Calculated properties

[r2SCAN+D3(BJ)] trigonal zirconium molybdenum oxide (ZrMo2O8) (space group P-3m1): atomic volume = 15.7 Å^3/atom [experimental value: ZrMo2O8 (C2/c): volume = 13.00 Å³/atom (diffraction)]
[PBEsol+DMFT] monoclinic Co2PtAl3 intermetallic (space group P2/m): maximum PM-phase persistent d-shell moment = 0.214 μ_B, maximum short-time (τ = 0) d-shell moment = 1.341 μ_B, ratio of the quasiparticle effective mass to the band mass = 1.404
[DFT-r2SCAN] tetragonal Ti2Rh9Cu intermetallic (space group P4/mmm), neutral Cu vacancy, 48-atom supercell, referenced to the pure elements: defect formation energy = 1.52 eV
[WC] Cs2TaF2Br4 (space group C2/m), (110) surface, 6.1 Å film: density of states within about 0.2 eV of the Fermi energy = 0.571 states/eV per atom
[DFT-HSE06] orthorhombic CaPd2Sn intermetallic (space group Pmmn), (100) facet, film thickness 11.4 Å: E_vac − EF = 3.59 eV
[DFT-HSE06] monoclinic indium gallium aluminum antimonide (InGa4AlSb6) (space group Pm), neutral Al-on-Sb antisite (site 5 of 6), 24-atom supercell, referenced to the pure elements (remark: doubtful: it includes the strain energy of another functional's geometry): defect formation energy = 2.00 eV
[DFT-PBEsol] monoclinic SrBiO2Cl (space group P21/m), neutral Cl interstitial, periodic cell with 30 atoms (remark: doubtful: the moment doesn't fit the electron count, so bands are partly filled on this k-mesh): computed maximum gap around the Fermi energy = 3.534 eV, computed gap between the highest occupied and lowest unoccupied levels = 0.000 eV [experimental value: undoped SrBiO2Cl (Cmcm): band gap = 3.5 eV (powder)]
[WC] orthorhombic barium strontium platinum telluride (BaSrPt2Te2) (space group Imm2) (remark: doubtful: it includes the strain energy of another functional's geometry): ΔEf = -1.10 eV per atom
[PBEsol+D3(BJ)] CsKSiH6 (space group F-43m): computed minimum direct band gap = 2.429 eV
[r2SCAN+SOC] AlB2-type VB2 (space group P6/mmm), La substituting for V, 1 in 8: energy of substitution = 6.48 eV
[DFT-PBEsol] monoclinic Sr3Au4Al2 intermetallic (space group C2/m), neutral Sr interstitial, periodic cell with 27 atoms: density of states within about 0.4 eV of the Fermi energy = 0.535 states/eV per atom
[DFT-PBEsol] tetragonal manganese nickel antimonide (Mn2Ni9Sb) (space group P4/mmm), substitutional Si on the Sb site, 1 of 4 replaced: lattice parameter a = 3.558 Å, lattice constant c = 10.58 Å, ⟨d⟩ from the doped site to its 12 NNs = 2.482 Å, change in cell volume per atom = -1.563 %
[HISS] orthorhombic NaHCN2 (space group Pbcm), neutral O interstitial defect, periodic cell with 40 atoms: computed maximum gap around the Fermi energy = 5.368 eV, computed gap between the highest occupied and lowest unoccupied levels = 5.368 eV
[DFT-r2SCAN] hexagonal MgTi5 intermetallic (space group P-6m2), neutral Ti vacancy (site 2 of 3), periodic cell with 24 atoms: density of states within about 0.4 eV of the Fermi energy = 1.127 states/eV per atom
[r2SCAN+D3(BJ)-ATM] hexagonal hafnium gallium antimonide (Hf6GaSb2) (space group P-62m), (10-10) facet, film thickness 6.5 Å: E_vac − EF = 3.98 eV
[SevenNet-0 (machine-learned potential)] tetragonal CrGaAl2 intermetallic (space group I4/mmm), neutral Al-on-Ga antisite, 32-atom supercell, referenced to the pure elements: defect formation energy = -0.29 eV
[DFT-PBEsol] Nb2AgAuIn2 (space group Amm2): atomic volume = 18.4 Å^3/atom
[r2SCAN+D3(BJ)] monoclinic W2ReS4Se2 (space group Cm): density of states within about 0.2 eV of the Fermi energy = 0.490 states/eV per atom
[OFR2] tetragonal Ag12GaSn3 intermetallic (space group P4/mmm), neutral Ag-on-Sn antisite (site 1 of 2), periodic cell with 32 atoms: density of states within about 0.4 eV of the Fermi energy = 0.313 states/eV per atom
[GAM] tetragonal WPd3Cu2 intermetallic (space group P4/mmm), (110) facet, film thickness 5.9 Å (remark: doubtful: it includes the strain energy of another functional's geometry): surface energy per unit area = 1.77 J m⁻²
[HSE06+D3(BJ)] Nb2W2S7Te (space group P3m1), Ta substituting for W (site 2 of 2), 1 in 6 (remark: doubtful: the cells may differ in a second way, such as a distortion that only some of them made, so their differences needn't come from the stated change): density of states within about 0.4 eV of the Fermi energy = 0.366 states/eV per atom
[DFT-r2SCAN] Zn3S2Te (space group Imm2): computed VBM–CBM gap = 1.68 eV
[DFT-r2SCAN] tetragonal zircon BiVO4, substitutional Y on the Bi site, 1 of 6 replaced: energy of substitution = -7.03 eV
[DFT-HSE06] tetragonal Ca4ZnAl intermetallic (space group P4/mmm), neutral Zn vacancy, 24-atom supercell, referenced to the pure elements (remark: doubtful: it includes the strain energy of another functional's geometry): defect formation energy = 0.99 eV